Calculated properties

Calculations on Ti2NbSn (No. 225) with r2SCAN meta-GGA (remark: the magnetic order is undecided) yield a magnetic moment of 0.00 μB per atom. With r2SCAN+rVV10, we obtain for MnIn15Se16S8 (P1) (remark: the magnetic order is undecided) a magnetic moment of 0.10 μB per atom. With HSE06 hybrid DFT, we obtain for YAlN2 (Pna21) a magnetic moment of 0.00 μB per atom. Calculations on HoY3Fe4Ge8O28 (No. 1) with DFT (PBEsol) (remark: 4f moments left out) yield a magnetic moment of 0.00 μB per atom. Calculations on copper oxyselenite-II with r2SCAN meta-GGA yield a magnetic moment of 0.00 μB per atom. Experiment gives Cu2O(SeO3) (P213) a net moment of 0.143 μB/atom (at 2 K, by SQUID magnetometry, on a single crystal). Calculations on Pt4Cu (I4/m) with r2SCAN meta-GGA yield a magnetic moment of 0.00 μB per atom. Calculations on WC-type ruthenium monoboride with DFT (PBEsol) yield a magnetic moment of 0.00 μB per atom. With r2SCAN meta-GGA, we obtain for B2 ZrRu a magnetic moment of 0.00 μB per atom. With HSE06 hybrid DFT, we obtain for rock-salt barium sulphide (No. 225) a magnetic moment of 0.00 μB per atom. With r2SCAN meta-GGA, we obtain for LaPt5Si3 (No. 63) a magnetic moment of 0.00 μB per atom. Calculations on LiCuAl2O4 (No. 82) with r2SCAN meta-GGA yield a magnetic moment of 0.00 μB per atom. Calculations on Y4Zn3Al (No. 47) with r2SCAN meta-GGA yield a magnetic moment of 0.00 μB per atom. Calculations on Sr2In2O5 (No. 62) with r2SCAN meta-GGA yield a magnetic moment of 0.00 μB per atom. With PBE0, we obtain for Ag8Pt(BC4N4)7(CN)4 (No. 8) a magnetic moment of 0.01 μB per atom. Calculations on Sb4S3 (No. 166) with r2SCAN+D4 yield a magnetic moment of 0.00 μB per atom. Calculations on Ba2Zn2(AsO4)2(TeO3) (No. 14) with r2SCAN meta-GGA yield a magnetic moment of 0.00 μB per atom. Calculations on ThCoGe (No. 62) with r2SCAN meta-GGA yield a magnetic moment of 0.32 μB per atom. With HSE06 hybrid DFT, we obtain for Be7HgSi8As4P12 (No. 1) a magnetic moment of 0.00 μB per atom. With r2SCAN+U, we obtain for ilmenite-type manganese metastannate (No. 148) a magnetic moment of 0.00 μB per atom. With r2SCAN+rVV10, we obtain for RaY2O2 (No. 139) a magnetic moment of 0.00 μB per atom. Calculations on SrPb7Ti12O32 (Cm) with HSE06+D3 yield a magnetic moment of 0.00 μB per atom. With r2SCAN meta-GGA, we obtain for Ca2Pt2Ge (No. 15) a magnetic moment of 0.00 μB per atom. With r2SCAN+rVV10, we obtain for InClF2 (No. 136) a magnetic moment of 0.00 μB per atom. With r2SCAN meta-GGA, we obtain for Hf4PbC3 (No. 194) a magnetic moment of 0.00 μB per atom.